Computed values

OFR2 gives Ta3NbRu2 (space group Pm) a calculated electronic band gap of 0.0 eV.
revM06 predicts that Bi3SbV4O16 (space group P2, #3) (ε_biax = +1.6% in the (100) plane, all other strains zero) has a calculated electronic band gap of 5.0 eV.
SCAN0 gives ordered Cd0.6Zn0.4S0.2Se0.8 (space group R3m, #160) a calculated electronic band gap of 2.5 eV.
hybrid DFT (HSE06) gives MgCd5SeTe5 (space group P3m1) (on the lattice of MgZn5SeTe5) a calculated electronic band gap of 1.9 eV.
GW (G0W0 from PBE) gives B2PAs (space group P3m1, #156) (-1.2% (0001) biaxial strain) a calculated electronic band gap of 1.4 eV.
hybrid DFT (HSE06) gives Ga4AlBAs6 (space group P3m1, #156) (+2% (11-20) biaxial strain) a calculated electronic band gap of 0.6 eV.
hybrid DFT (HSE06) gives Sn3O4 (space group Pbam, #55) a calculated electronic band gap of 1.7 eV. Experimentally, Sn3O4 (phase not stated) has a band gap of 2.9 eV (approximate value).
DFT (PBEsol) predicts that Ti6Co5Ir (space group Immm, #71) has a calculated electronic band gap of 0.0 eV.
HSE12 gives MnScSb2 (space group P-3m1, #164) a calculated electronic band gap of 0.0 eV.
DFT (LDA) predicts that β-MnO2 (space group P42/mnm) (+1.5% biaxial strain in the (001) plane, other dimensions held) has a calculated electronic band gap of 0.0 eV. Experiment gives unstrained MnO2 (β, P42/mnm) a band gap of 0.26 eV.
HSE06+D3(BJ) predicts that A7 P (space group R-3m) (-1% uniaxial strain along [1-100]) has a calculated electronic band gap of 0.0 eV. In the lab, unstrained P (orthorhombic black phosphorus (A17), Cmce) shows a band gap of 0.35 eV.
DFT (PBEsol) gives orthorhombic tridymite (SiO2) (space group C2221, #20) (+5.4% shear, axes [001] and [100]) a calculated electronic band gap of 5.6 eV. In experiments on unstrained SiO2 (phase not stated), the band gap is 9.0 eV (300 K).
DFT (r2SCAN) predicts that CeZnPO (space group R-3m, #166) has a calculated electronic band gap of 0.0 eV.
AM05+U predicts that Al2Ti2O7 (space group C2/m, #12) has a calculated electronic band gap of 3.5 eV.
hybrid DFT (HSE06) gives SnHg2Be3Se6 (space group C2, #5) a calculated electronic band gap of 1.7 eV.
revTPSS gives GeSi11 (space group P31m) a calculated electronic band gap of 0.4 eV.
SCAN+rVV10 predicts that ScPt5Sb (space group P4/mmm) (at 4.5 GPa) has a calculated electronic band gap of 0.0 eV.
hybrid DFT (HSE06) gives Li3TaO4 (space group I-43m) a calculated electronic band gap of 6.1 eV. In experiments on Li3TaO4 (alloy, Fm-3m), the band gap is 4.65 eV.
r2SCAN+D3(BJ) predicts that Cs2PoI6 (space group Fm-3m, #225) (ε_biax = +4.5% in the (110) plane, all other strains zero) has a calculated electronic band gap of 1.8 eV.
DFT (PBEsol) gives FeMnPtPd2Ni3 (space group Pm, #6) (at 1.5 GPa) a calculated electronic band gap of 0.0 eV.
hybrid DFT (HSE06) gives CsMnFeO6 (space group P-31c, #163) (remark: not the ground state) a calculated electronic band gap of 0.6 eV.
hybrid DFT (HSE06) gives ScAuSn (space group P-62m, #189) a calculated electronic band gap of 0.0 eV.
DFT (r2SCAN) predicts that ordered In0.4Ga0.6As (space group Imm2, #44) (+3% (001) biaxial strain) (remark: doubtful: the gap is so narrow that the bands may be crossed or inverted) has a calculated electronic band gap of 0.1 eV. Experiment gives In0.4Ga0.6As (alloy, F-43m) a band gap of 0.9 eV (polycrystal, direct, n-type, extrapolated to 0 K, optical absorption).
HSE12 predicts that AsOF (space group P21, #4) (ε_biax = +1% in the (010) plane, all other strains zero) has a calculated electronic band gap of 5.5 eV.
DFT (LDA) gives C16Cl8N2 (space group P-1, #2) a calculated electronic band gap of 1.1 eV.
DFT (r2SCAN) gives Ag12Sn3Au (space group Fmm2, #42) a calculated electronic band gap of 0.0 eV.
hybrid DFT (HSE06) predicts that Gd6CoTe2 (space group P-62m, #189) (uniaxially strained by -1% along [0001]) (remark: doubtful) has a calculated electronic band gap of 0.0 eV.
hybrid DFT (HSE06) gives KMg4As3 (space group P4/mmm, #123) a calculated electronic band gap of 1.6 eV.
HSEsol gives InGa4AlN6 (space group Pmm2, #25) a calculated electronic band gap of 2.5 eV.
CAM-B3LYP gives CrHfF6 (space group I4/mmm, #139) a calculated electronic band gap of 7.1 eV.
PBEsol+SOC gives TaMn2AlB4 (space group Pmmm) a calculated electronic band gap of 0.0 eV.
HSE06+D3 gives BiAs5Se6Te3 (space group P3m1, #156) (lattice fixed to that of BiSb5Se6Te3) a calculated electronic band gap of 0.5 eV.